Simulation summary

compound; symmetry; system; theory; remark; result; experiment
Ti2Ag; I4/mmm; +1% biaxial strain in the (001) plane; PBEsol; -; "electronic density of states near the Fermi level (within about 0.2 eV) 0.632 states/eV per atom; average Fermi velocity 3.573 10⁵ m/s; strain energy 0.635 meV/atom; average in-plane normal stress (+ tensile, − compressive) 0.783 GPa"; -
Cr3SnO8; C2/m; at 3 GPa; MACE-MPA-0 (machine-learned potential); -; volume per atom 10.5 Å3/atom; -
zinc-blende Si0.5Sn0.5; -; -; HSE06@PBE; -; computed band gap 1.07 eV; -
monoclinic NiAg2Hg; C2/m; -0.8% isotropic strain within the (100) plane; MACE-MPA-0 (machine-learned potential); -; "strain energy 0.697 meV/atom; average in-plane normal stress (+ tensile, − compressive) -0.761 GPa"; -
Mg7ZnSe8; Cmmm; -; PBE+U; -; volume per atom 20.7 Å3/atom; -
trigonal Mg3SeTe2; P3m1; -; PET-OMAD-S (machine-learned potential); -; elastic tensor component C44 9.75 GPa; -
AgBiPCl; -; two-dimensional crystal; MACE-MPA-0 (machine-learned potential); without LO-TO splitting; highest-frequency Γ mode without LO–TO splitting 249 1/cm; -
rhombohedral Y4AlN5; R-3m; -; optB88-vdW; -; computed band gap 0.37 eV; -
cubic double perovskite ScPb2TaO6; -; -; WC; -; computed smallest valence-to-conduction band gap at the same k-point 2.517 eV; -
tetragonal Ge2AlTaO6; P4/mmm; -; rSCAN; -; volume per atom 11.4 Å3/atom; -
wurtzite GaN; -; +0.75% isotropic strain within the (0001) plane; PBE; without LO-TO splitting; highest-frequency Γ mode without LO–TO splitting 651 1/cm; unstrained GaN (P63mc): highest zone-centre phonon = 692 cm⁻¹ (300 K, inelastic x-ray scattering)
cubic K2NaGdCl6; Fm-3m; -; PBE+U; -; maximum site-projected spin moment 6.850 μB; -
hcp Li; -; -; r2SCAN; -; "electronic density of states near the Fermi level (within about 0.2 eV) 0.452 states/eV per atom; average Fermi velocity 8.436 10⁵ m/s"; -
cubic YNiBi; F-43m; constrained to the YPdBi lattice; PBE; -; lowest ω_opt(Γ) (< 0 if imaginary) 113.6 1/cm; -
VTiTaC3; I4mm; +1.6% biaxial strain in the (001) plane; PBE; -; computed band gap 0.00 eV; -
hexagonal SrIn2As2; P6_3/mmc; -1.2% [11-20] uniaxial strain; PBEsol; -; lowest ω_opt(Γ) (< 0 if imaginary) 31.10 1/cm; -
monoclinic ordered PtGe0.125Si0.875; Pm; -; vdW-DF-cx; doubtful: it includes the strain energy of another functional's geometry; enthalpy of formation -0.62 eV per atom; -
monoclinic InGa3PAs3; Pm; -; PBE0@PBE; -; computed band gap 1.63 eV; -
cubic Ba2CaMoO6; Fm-3m; +3% isotropic strain within the (001) plane; PBE; -; "calculated density 5.325 g cm⁻³; mean nearest-neighbour distance 2.190 Å; minimum first-shell coordination distance d_min of Ba 3.021 Å; longest Ba–X distance (X = first-shell neighbor) 3.084 Å; (001) out-of-plane strain -1.457 %"; -
spinel CuCrTiS4; Imma; -0.5% isotropic strain within the (100) plane; r2SCAN; -; magnetic moment 0.43 μB/atom; -
rhombohedral ordered PbS0.5Te0.5; R3m; -; PBE; -; computed smallest valence-to-conduction band gap at the same k-point 1.267 eV; -
cubic CsBiO3; Pm-3m; -; PBEsol; doubtful; electronic density of states near the Fermi level (within about 0.2 eV) 0.583 states/eV per atom; -
Pb2SnTiO6; Fm-3m; at 3 GPa; PBE; -; volume per atom 13.2 Å3/atom; -
orthorhombic ordered MoGe0.5Si1.5; Amm2; -; PW91; doubtful; electronic density of states near the Fermi level (within about 0.2 eV) 0.098 states/eV per atom; -